Simulation summary

KAg2FeV2O8 (P-3) | hybrid DFT (HSE06) (remark: not the ground state) | calculated widest gap near the Fermi level: 3.105 eV | calculated gap between filled and empty levels: 3.105 eV | largest spin moment on one atom: 4.199 μB; vs observed: ordered moment 3 μB (for Fe, 1.5 K, neutron powder diffraction)
MoW$_{3}$S$_{6}$Se$_{2}$ (P$\bar{6}$m2, no. 187), V$_{S}^{0}$ defect (site 3 of 3), calculated in a cell of 36 atoms | hybrid DFT (HSE06) | calculated widest gap near the Fermi level: 0.360 eV | calculated gap between filled and empty levels: 0.051 eV
Zn4Se3Te (Amm2), neutral Se vacancy (site 2 of 2), 32-atom cell | DFT-PBEsol | calculated widest gap near the Fermi level: 1.193 eV | calculated gap between filled and empty levels: 1.193 eV
Pt$_{2}$HfS$_{6}$ (R$\bar{3}$, no. 148), Bi$_{Hf}$ defect, on 1 of 4 sublattice sites | HLE17 (remark: doubtful) | calculated widest gap near the Fermi level: 0.476 eV
sulphur trioxide (P2$_{1}$/c, no. 14), Fe$_{S}$ defect, on 1 of 8 sublattice sites | HISS (remark: doubtful) | calculated widest gap near the Fermi level: 4.036 eV
ZrGeO4 (I41/a), Mn substituting for Ge, 12.5% Mn | r²SCAN+rVV10 | calculated widest gap near the Fermi level: 1.588 eV | calculated gap between filled and empty levels: 1.588 eV
HgCa$_{2}$I$_{4}$ (R$\bar{3}$m, no. 166) | evGW0@r²SCAN | calculated widest gap near the Fermi level: 5.576 eV | calculated gap between filled and empty levels: 5.576 eV
chalcopyrite cadmium germanium phosphide, Pb$_{Cd}$ defect, on 1 of 10 sublattice sites | DFT-PBEsol (remark: doubtful) | calculated widest gap near the Fermi level: 0.329 eV; vs observed: undoped CdGeP2 (I-42d): band gap 1.8 eV
Ge$_{7}$S$_{2}$SeTe$_{4}$ (Cm, no. 8), Te$_{i}^{0}$ defect, calculated in a cell of 42 atoms | hybrid DFT (HSE06) | calculated widest gap near the Fermi level: 0.283 eV | calculated gap between filled and empty levels: 0.000 eV
barium hafnium sulfide (Cmmm, no. 65), I$_{S}$ defect (6-fold site), on 1 of 18 sublattice sites | BLYP | calculated widest gap near the Fermi level: 1.122 eV | calculated gap between filled and empty levels: 0.000 eV
CdAt$_{2}$ (R$\bar{3}$m, no. 166), V$_{Cd}^{0}$ defect (site 1 of 2), calculated in a cell of 24 atoms | rev-vdW-DF2 | calculated widest gap near the Fermi level: 1.203 eV | calculated gap between filled and empty levels: 0.000 eV
CuBSSe (I2$_{1}$2$_{1}$2$_{1}$, no. 24), Si$_{B}$ defect, on 1 of 10 sublattice sites | DFT (LDA) | calculated widest gap near the Fermi level: 1.412 eV | calculated gap between filled and empty levels: 0.000 eV